First-principles data

Compound & Symmetry & System & Method & Remark & Result & measured \\
\hline
yttrium lutetium oxide Y3LuO & Pm-3m & - & DFT-PBEsol & - & density of states within about 0.4 eV of the Fermi level 1.045 states/eV per atom; highest zone-centre vibration of the computed cell 301.1 cm⁻¹ & - \\
Sr-Ir compound SrIr5 & P6/mmm & - & DFT (LDA) & without LO-TO splitting & highest zone-center phonon frequency 197 cm-1 & - \\
AlN & F-43m & +2.4% shear strain between [001] and [110] & PET-OMAD-S (machine-learned potential) & without LO-TO splitting & highest zone-center phonon frequency 653 cm-1 & AlN (F-43m): highest zone-centre phonon 646 cm⁻¹ (film, infrared spectroscopic ellipsometry) \\
Ca-Ag-Sn compound Ca2AgSn & Fm-3m & - & DFT (LDA) & - & formation energy -0.58 eV/atom & - \\